Calculated properties

According to PET-OMAD-S (machine-learned potential), In4PSb3 (space group R3m) has an elastic constant C44 of 18.62 GPa, a ν (Hill average) of 0.302, a Vickers hardness (empirical model) of 3.111 GPa, a polycrystalline longitudinal elastic wave velocity vl of 3.628 km/s, a transverse sound velocity vt of the polycrystalline aggregate of 1.931 km/s and an elastic Debye temperature θD of 202.0 K.

At the DFT-PBEsol level, Ba2TiCuN (space group P4/mmm) shows an elastic constant C33 of 210.5 GPa, an elastic constant C44 of 20.99 GPa, a ν (Hill average) of 0.281, a polycrystalline longitudinal elastic wave velocity vl of 3.940 km/s, a transverse sound velocity vt of the polycrystalline aggregate of 2.175 km/s and an elastic Debye temperature θD of 246.2 K.

According to hybrid DFT (HSE06), VW2C2 (space group Immm) has a wavenumber of the lowest-lying optical phonon at the Brillouin zone centre (negative if imaginary) of 146.2 1/cm.

Experimentally, unstrained MnCoGe (P63/mmc) has a = 4.067, c = 5.284 Å (neutron diffraction). At the DFT (r2SCAN) level, hexagonal MnCoGe (under uniaxial strain of +3% in the [11-20] direction) shows a unit-cell edge length c of 5.298 Å, a ρ of 8.014 g/cm^3, an average nearest-neighbor distance ⟨dNN⟩ of 2.442 Å, a min. Co–1NN distance of 2.339 Å, a longest center-to-vertex distance in the Co coordination polyhedron of 2.737 Å and a mean lateral strain ε_lat of -0.845 %.

At the PET-MAD-S 1.6+D3(BJ) (machine-learned potential) level, PdPbF6 (space group R-3) (+1% (0001) biaxial strain) shows a mean atomic volume of 15.1 Å³ per atom.

According to hybrid DFT (HSE06), ZrVO4 (space group Pc) has a ΔEf of -3.07 eV atom⁻¹.

According to SCAN, AuTlBr4 (space group C2/m) (-2.25% biaxial strain parallel to (010), zero out-of-plane strain) has a calculated E_gap of 0.91 eV.

At the DFT-PBEsol level, SnPbGe2 (space group Pmc21) (+0.8% biaxial strain in the (001) plane) shows a mean atomic volume of 30.4 Å³ per atom.

According to SCAN, SnGeSi2O8 (space group Cmm2) (remark: doubtful: it includes the strain energy of another functional's geometry) has a ΔEf of -2.34 eV atom⁻¹.

According to DFT-PBEsol, PtCu3 (space group Pm-3m) (-1.2% biaxial strain in the (001) plane) has an average DOS within approximately ±0.2 eV of the Fermi level of 0.465 states/eV per atom, a strain energy Es of 2.012 meV/atom and an average in-plane stress (tensile positive) of -2.293 GPa.

At the PET-OMAD-S (machine-learned potential) level, Cu2HgPbTe4 (space group I-42m) shows a ΔEf of -0.05 eV atom⁻¹.

At the DFT-PBEsol level, CaPo (space group Fm-3m) shows a birefringence (ne − no) of 0.000.